Within r²SCAN, BeCdSe2 (Cm, monoclinic) (-2.25% equibiaxial strain in (010), other strain components zero) (remark: without LO-TO splitting) is found to have a highest Γ-point phonon frequency of 530 1/cm.

CsPtO6I (P312, trigonal) was studied in r2SCAN+D3(BJ)-ATM (remark: without LO-TO splitting), where its highest Γ-point phonon frequency equals 665 1/cm.

Within PET-MAD-S 1.6 (machine-learned potential), GeSi5C2 (Pmm2, orthorhombic) (remark: without LO-TO splitting) is found to have a highest Γ-point phonon frequency of 705 1/cm.

Within HSE, ZnO2 (Pa-3, cubic) (+3% equibiaxial strain in (001), other strain components zero) (remark: without LO-TO splitting) is found to have a highest Γ-point phonon frequency of 942 1/cm.

Within r²SCAN, Ga4AlN2As3 (R3m, rhombohedral) (remark: without LO-TO splitting) is found to have a highest Γ-point phonon frequency of 691 1/cm.

BaSr3O4 (Pm-3m) (+1% biaxial strain in the (001) plane) was studied in LDA+SOC (remark: without LO-TO splitting), where its highest Γ-point phonon frequency equals 311 1/cm.

Within HSE, Ba2Rh (P63mc, hexagonal) (remark: without LO-TO splitting) is found to have a highest Γ-point phonon frequency of 105 1/cm.

PbMgSSe (C2/m, monoclinic) was studied in GGA-PBEsol (remark: without LO-TO splitting), where its highest Γ-point phonon frequency equals 243 1/cm.

ZnO (F-43m) (-2.4% uniaxial strain along [110], other dimensions held) was studied in optB86b-vdW (remark: without LO-TO splitting), where its highest Γ-point phonon frequency equals 402 1/cm. Experiment gives ZnO (P63mc) a highest zone-centre phonon of 552 cm⁻¹ (the silent B1 mode, at 10 K, by inelastic neutron scattering, on a single crystal).

Within MACE-MPA-0 (machine-learned potential), wurtzite ZnTe (P63mc, hexagonal) (+2% isotropic strain within the (11-20) plane) (remark: without LO-TO splitting) is found to have a highest Γ-point phonon frequency of 161 1/cm. As measured, unstrained ZnTe (zinc blende, F-43m) has a highest zone-centre phonon of 177 cm⁻¹ (single crystal, 300 K, off-resonance Raman).

Ge2Pb5C (Pmm2) was studied in PET-OMat-S (machine-learned potential) (remark: without LO-TO splitting), where its highest Γ-point phonon frequency equals 642 1/cm.

Within GGA-PBEsol, CsGeSbBr6 (P312, trigonal) (remark: without LO-TO splitting) is found to have a highest Γ-point phonon frequency of 192 1/cm.

KIrTe2 (P-3m1, trigonal) was studied in SevenNet-l3i5 (machine-learned potential) (remark: without LO-TO splitting), where its highest Γ-point phonon frequency equals 151 1/cm.

Within PET-OMat-S (machine-learned potential), ZrTiAs2 (R-3m, rhombohedral) (remark: without LO-TO splitting) is found to have a highest Γ-point phonon frequency of 240 1/cm.

Co4NiPd3Si4 (I-42m, tetragonal) was studied in PET-OMat-S (machine-learned potential) (remark: without LO-TO splitting), where its highest Γ-point phonon frequency equals 439 1/cm.

Within PET-MAD-S 1.6 (machine-learned potential), SrRu2Ga3 (P6/mmm) (remark: without LO-TO splitting) is found to have a highest Γ-point phonon frequency of 251 1/cm.